Simulation summary

Compound; Symmetry; Method; Remark; Result; expt.
praseodymium calcium oxyborate; Cm; HSE06 hybrid DFT; 4f levels left out; calculated least direct gap 6.03 eV; -
Rb3Sb2Br9; P-3m1; revPBE; -; calculated band gap 2.20 eV; optical gap 2.48 eV (at an unstated temperature)
Co3Al2Si3O12; Ia-3d; HSE06+D3; D3 may have made this false; lattice constant a 11.366 Å; a = 11.46 Å (diffraction)
tetragonal TlInSe2; I4/mcm; PBE+D3; -; volume 27.7 Å³/atom; volume 27.77 Å³/atom (diffraction)